- RbTlSb<sub>2</sub>S<sub>4</sub> [C2, no. 5]: HSE06 (remark: doubtful: it relaxed to a cell whose proportions differ from the given one's by over 8%) calculated energy gap 2.10 eV
- Ba<sub>2</sub>AuP [Fm-3m, no. 225], -1.5% biaxial strain parallel to (111): rSCAN calculated minimum direct band gap 1.122 eV
- Zr2CO [R-3m], at 6 GPa: r2SCAN cell volume per atom 12.3 Å³/atom
- Ba3MgCd2O6 [C2]: MACE-MPA-0+D3(BJ) (machine-learned potential) G<sub>VRH</sub> 22.79 GPa, VRH-averaged elastic modulus E 61.78 GPa, highest Γ-point phonon frequency of the simulation cell 572.1 1/cm, excess enthalpy over a mechanical mixture of P3121 BaMgO<sub>2</sub> and P3121 BaCdO<sub>2</sub> -0.030 meV/atom, Poisson's ratio (Hill) 0.355, longitudinal wave velocity of the polycrystalline aggregate 4.284 km/s
- Mo<sub>3</sub>Au<sub>2</sub> [I4/mmm, no. 139], same cell size and shape as Ta<sub>3</sub>Au<sub>2</sub>: PBEsol+DMFT maximum PM-phase persistent d-shell moment 0.140 Bohr magnetons, maximum equal-time d-shell moment 1.795 Bohr magnetons, mass enhancement factor 1.121
- IrNiCu<sub>4</sub> [P4/mmm, no. 123]: PBEsol density of states within about 0.4 eV of the Fermi energy 0.838 states/eV per atom
- ordered InP<sub>0.75</sub>Sb<sub>0.25</sub> [I-42m, no. 121]: r2SCAN conduction-band effective mass 0.05 m₀
- GeS<sub>2</sub> [Fdd2, no. 43], +1.6% [010] uniaxial strain: PBEsol ΔE vs. the undeformed cell 1.028 meV/atom, uniaxial tensile stress (negative in compression) 0.747 GPa
- Rb<sub>5</sub>AgSOTe [P4mm, no. 99]: HSE06 calculated minimum direct band gap 2.583 eV
- ordered Ga<sub>2</sub>Te<sub>1.5</sub>Se<sub>1.5</sub> [P1, no. 1], at 6 gigapascals: r2SCAN first-shell Ga bond distance (max.) 2.614 Å, volumetric strain -13.28 %
- quartz-type GeO<sub>2</sub>, +3% biaxial strain parallel to (0001): LDA ΔE vs. the undeformed cell 3.983 meV/atom, average of the two in-plane principal stresses (tension taken as positive) 1.833 GPa
- CuGa<sub>4</sub>AlTe<sub>8</sub> [P-42m, no. 111]: PET-OMat-S (machine-learned potential) E<sub>form</sub> -0.33 eV atom⁻¹
- K3Ag3AsP [R3m]: HSE06 (remark: doubtful: it includes the strain energy of another functional's geometry) excess enthalpy over a mechanical mixture of R-3m K<sub>3</sub>Ag<sub>3</sub>P<sub>2</sub> and R-3m K<sub>3</sub>Ag<sub>3</sub>As<sub>2</sub> 0.944 meV/atom
- SrAu<sub>2</sub>SiSSe<sub>3</sub> [P1, no. 1]: OFR2 calculated minimum direct band gap 1.426 eV
- KGaS<sub>2</sub> [I4/mcm, no. 140]: HSE06 lowest optical phonon frequency at Γ (imaginary shown as negative) 76.77 1/cm
- Pb<sub>5</sub>GeSe<sub>6</sub> [C2/m, no. 12]: PBEsol (remark: doubtful: the gap is so narrow that the bands may be crossed or inverted) calculated energy gap 0.07 eV
- ordered As<sub>0.5</sub>P<sub>1.5</sub>Bi [Cm, no. 8]: LDA (remark: doubtful: it relaxed to a cell whose proportions differ from the given one's by over 8%) E<sub>form</sub> 0.17 eV atom⁻¹
- V<sub>2</sub>O<sub>5</sub> [P-1, no. 2], +2% [100] uniaxial strain: HSE06+D3(BJ) cell volume per atom 13.0 Å³/atom; vs expt.: unstrained V2O5 (Pmmn): volume 12.91 Å³/atom (diffraction)
- TiN [P6<sub>3</sub>/mmc, no. 194], relaxed from the NiAs structure type: PBEsol ab-plane electron-phonon resistivity at room temperature 25.63 micro-ohm cm, c-axis electron-phonon resistivity at room temperature 11.83 micro-ohm cm, λ<sub>ep</sub> 0.369, electronic mean free path ℓ at room temperature 6.061 nm; vs expt.: TiN (rock-salt, Fm-3m): resistivity 25 μΩ cm
- ordered Cd<sub>0.5</sub>Zn<sub>0.5</sub>S<sub>0.5</sub>Se<sub>0.5</sub> [Pmm2, no. 25]: PBE0 calculated minimum direct band gap 2.667 eV; vs expt.: Cd0.5Zn0.5S0.5Se0.5 (wurtzite, P63mc): band gap 2.43 eV (film, 300 K, optical transmission)
- A15 Mo<sub>3</sub>Pt [Pm-3n, no. 223]: PBEsol G<sub>VRH</sub> 93.70 GPa, VRH-averaged elastic modulus E 253.9 GPa, elastic stiffness constant C<sub>11</sub> 532.1 GPa, elastic stiffness constant C<sub>12</sub> 171.4 GPa, elastic stiffness constant C<sub>44</sub> 58.49 GPa, Poisson's ratio (Hill) 0.355
- Ca<sub>2</sub>Zn<sub>2</sub>Al [Immm, no. 71]: r2SCAN lowest optical phonon frequency at Γ (imaginary shown as negative) 99.42 1/cm
- Hf2Sn2O [P-3m1]: HISS lowest optical phonon frequency at Γ (imaginary shown as negative) 39.14 1/cm
- Rb<sub>2</sub>Ca<sub>2</sub>SbBi [P4mm, no. 99], same cell size and shape as K<sub>2</sub>Ca<sub>2</sub>SbBi: r2SCAN static dielectric constant κ 9.9
- Mn2GaSi [P4/mmm]: HSE06 (remark: doubtful) bulk modulus 55 GPa
- Ba2ZnO2Cl2 [C2/m]: HSE06 cell volume per atom 23.6 Å³/atom
- ordered In<sub>0.6</sub>Ga<sub>0.4</sub>As<sub>0.2</sub>Sb<sub>0.8</sub> [R3m, no. 160], -1.5% [0001] uniaxial strain: PBEsol (remark: without LO-TO splitting) ω<sub>max</sub>(Γ) 239 1/cm
- Mn<sub>2</sub>RhB<sub>2</sub> [Cmmm, no. 65]: HSE12s density of states within about 0.2 eV of the Fermi energy 0.222 states/eV per atom, spin polarisation near the Fermi level 9.25 %, largest atomic spin magnetic moment 4.149 Bohr magnetons
- PdAl<sub>2</sub> [Fm-3m, no. 225]: PBEsol (remark: without LO-TO splitting) ω<sub>max</sub>(Γ) 284 1/cm
- pyrochlore Sc2Si2O7 [Fd-3m], -1% biaxial strain in the (111) plane: r2SCAN (remark: without LO-TO splitting) ω<sub>max</sub>(Γ) 904 1/cm
- MnSnF<sub>6</sub> [Fm-3m, no. 225]: MGGAC (remark: not the ground state; doubtful) directional harmonic mean hole mass ⟨1/m<sub>h</sub>*⟩⁻¹ 2.202 m₀
- CuPt-ordered InGaP2 [R3m], +2% biaxial strain in the (10-10) plane: r2SCAN ΔE vs. the undeformed cell 8.526 meV/atom, average of the two in-plane principal stresses (tension taken as positive) 2.953 GPa